When the (001) surface of Ba2CuP2O8 (C2/m) (19.8 Å film) is calculated with HSE06 (remark: not the ground state), the magnetization M is 0.08 μ_B/atom. We ran PBEsol on CoPt2Cu (R3m) and found that its magnetization M is 0.57 μ_B/atom. When a VRuO3(010) slab (P-1) (slab thickness = 16.9 Å) is calculated with r2SCAN (remark: doubtful), the magnetization M is 0.20 μ_B/atom. When a sheet of AgP2VS6 (P2/c) (1L) is calculated with HSE06+D3(BJ) (remark: not the ground state), the magnetization M is 0.20 μ_B/atom. We ran PBEsol on the (010) surface of PuOsB4 (Cmmm) (4.7 Å film) (remark: not the ground state) and found that its magnetization M is 0.66 μ_B/atom. When a (110) film of Ti4AgZn (about 8 Å thick, with copper in place of the outermost silver) is calculated with r2SCAN, the magnetization M is 0.42 μ_B/atom. We ran v2-sregTM on the (10-11) surface of HfMn6Sn6 (P6/mmm) (12.2 Å film) and found that its magnetization M is 1.09 μ_B/atom. When Hg2CuTi-type Mn2CoGe is calculated with LDA (VWN), the magnetization M is 0.75 μ_B/atom. Experiment gives it a saturation moment per atom of 0.7475 μB (polycrystal, 5 K, SQUID). We ran PBEsol on an elpasolite K2NaCrF6(110) slab (slab thickness = 5.8 Å) and found that its magnetization M is 0.30 μ_B/atom. When a RaMnSbF(100) slab (P4/nmm) (slab thickness = 4.5 Å) is calculated with HSE06 (remark: not the ground state), the magnetization M is 1.07 μ_B/atom. We ran r2SCAN on a NiTaO4(100) slab (I41md) (slab thickness = 9.8 Å) (remark: doubtful: two programs disagree under PBEsol) and found that its magnetization M is 0.17 μ_B/atom. We ran r2SCAN+rVV10 on a Fe3Ni(0001) slab (R-3m) (slab thickness = 4.0 Å) and found that its magnetization M is 2.38 μ_B/atom. We ran HSE06 on a (110) film of Pt3Cu (about 10 Å thick ({100} on the underlying cubic axes), with Ni for the outermost Pt) and found that its magnetization M is 0.42 μ_B/atom. When a Fe2Co3Pd3(11-20) slab (P3m1) (slab thickness = 6.6 Å) is calculated with r2SCAN, the magnetization M is 1.61 μ_B/atom. When RhMoO5 (Pmma) is calculated with PBEsol, the magnetization M is 0.05 μ_B/atom. We ran r2SCAN+rVV10 on a PdCrO4(110) slab (I41md) (slab thickness = 8.9 Å) and found that its magnetization M is 0.17 μ_B/atom. When In2MnHfTiS6 (C2) is calculated with HSE06, the magnetization M is 0.45 μ_B/atom. We ran OFR2 on Co3Pt2Ni3 (Pmmm) and found that its magnetization M is 1.07 μ_B/atom. When a Co3Ni(11-20) slab (R-3m) (slab thickness = 3.7 Å) is calculated with r2SCAN, the magnetization M is 1.68 μ_B/atom. We ran HSE06 on a (11-20) film of GdB2 (thickness: approx. 8 Å) and found that its magnetization M is 2.40 μ_B/atom. We ran HSE06 on an Y2RuCo(110) slab (Fm-3m) (slab thickness = 9.4 Å) and found that its magnetization M is 0.43 μ_B/atom. We ran PBEsol on a Co2Ni3Cu(0001) slab (P-3m1) (slab thickness = 18.2 Å) and found that its magnetization M is 0.83 μ_B/atom. When Nb4Mn6SiGe (P-3m1) is calculated with r2SCAN, the magnetization M is 0.69 μ_B/atom. We ran PBEsol+U on the (001) surface of VAlF5 (Immm) (11.3 Å film) and found that its magnetization M is 0.43 μ_B/atom.